First-principles data

With PBEsol, we obtain for BaSrTi2O6 (Fm-3m) a volume per atom of 12.2 Å3/atom.

Calculations on Mn2NiO3 (P-3m1) with SevenNet-l3i5 (machine-learned potential) yield a volume per atom of 10.8 Å3/atom.

With PBEsol, we obtain for HfZr2GeO8 (Pmm2) a volume per atom of 10.8 Å3/atom.

Calculations on TaNb3Co8 (P-4m2) (under biaxial strain of -3% in the (001) plane) with MACE-MPA-0 (machine-learned potential) yield a volume per atom of 12.5 Å3/atom.

Calculations on Co2Ni3Al5 (Cmmm) with PBEsol yield a volume per atom of 11.5 Å3/atom.

With bond-order (force field), we obtain for Cd2ZnTe3 (I-4m2) (-1% [001] uniaxial strain) a volume per atom of 31.6 Å3/atom.

Calculations on TiWAl4 (Amm2) (+2% [001] uniaxial strain) with PBEsol yield a volume per atom of 15.3 Å3/atom.

With PBEsol, we obtain for PtCuAl2 (P4/mmm) a volume per atom of 13.7 Å3/atom.

Calculations on TiGeSi2O8 (P3m1) (at 5 gigapascals) with rSCAN yield a volume per atom of 18.7 Å3/atom.

With PBE, we obtain for HfZr3O8 (Pmmm) a volume per atom of 11.1 Å3/atom.

With AM05, we obtain for LuNbO4 (P-4m2) a volume per atom of 11.1 Å3/atom.

Calculations on CdZnW2O8 (P2) with PBEsol yield a volume per atom of 11.8 Å3/atom.

With PBE, we obtain for Ti2PtAu (P4/mmm) a volume per atom of 16.3 Å3/atom.

Calculations on TaNbP2 (P-6m2) with PBE yield a volume per atom of 16.0 Å3/atom.

With PET-OMat-S (machine-learned potential), we obtain for Ni2In-type Mn2Sn (-0.5% [1-100] uniaxial strain) a volume per atom of 16.0 Å3/atom. As measured, unstrained Mn2Sn (P63/mmc) has a volume of 15.48 Å³/atom (diffraction).

With PET-OMat-S (machine-learned potential), we obtain for CoNi3GeSi3 (Pm) a volume per atom of 12.4 Å3/atom.

With LDA, we obtain for MnTe (P63/mmc) (-1.2% biaxial strain in the (0001) plane) a volume per atom of 17.0 Å3/atom. Experimentally, unstrained MnTe (Fm-3m) has a volume of 26.73 Å³/atom (diffraction).

With PET-OMAD-S (machine-learned potential), we obtain for Si2CGe (P3m1) a volume per atom of 15.0 Å3/atom.

Calculations on SeO2 (P41212) with r²SCAN+D3(BJ) yield a volume per atom of 13.9 Å3/atom. Experimentally, SeO2 (P42/mbc) has a volume of 14.58 Å³/atom (139 K, diffraction).

With LDA, we obtain for t-ZrO2 (+1.2% [110] uniaxial strain) a volume per atom of 10.8 Å3/atom. Experiment gives unstrained ZrO2 (P42/nmc) a volume of 11.13 Å³/atom (diffraction).

Calculations on TaNbAsP (Imm2) with PBE yield a volume per atom of 16.8 Å3/atom.

Calculations on Zn4S2SeTe (P3m1) (P3m1 site ordering, fraction of unlike pairs = 20%) with PBEsol yield a volume per atom of 22.0 Å3/atom.

Calculations on Zn2SnGeO6 (R3) (+1% biaxial strain in the (0001) plane) with r²SCAN yield a volume per atom of 10.5 Å3/atom.

With r²SCAN, we obtain for YGa3Al2N6 (P3m1) a volume per atom of 12.0 Å3/atom.

With WC, we obtain for Ti3AlC2 MAX phase (-1.5% [0001] uniaxial strain) a volume per atom of 12.4 Å3/atom.

Calculations on PdNi3 (Cmmm) with PBEsol yield a volume per atom of 11.6 Å3/atom.

With PET-MAD-S 1.6 (machine-learned potential), we obtain for SiGe3 (P-4m2) (under biaxial strain of -1% in the (001) plane) a volume per atom of 21.9 Å3/atom.

Calculations on Mg3Bi2S2Cl8 (C2/m) with r²SCAN+rVV10 yield a volume per atom of 24.2 Å3/atom.

With PBE, we obtain for TiWN2 (P4/mmm) a volume per atom of 9.9 Å3/atom.

With LDA, we obtain for Li2InBi (Fm-3m) (at 2 GPa) a volume per atom of 19.6 Å3/atom.

Calculations on Sn2SiC (Cm) with MACE-MPA-0 (machine-learned potential) yield a volume per atom of 20.1 Å3/atom.

With LDA, we obtain for As4S3Te3 (Immm) a volume per atom of 21.8 Å3/atom.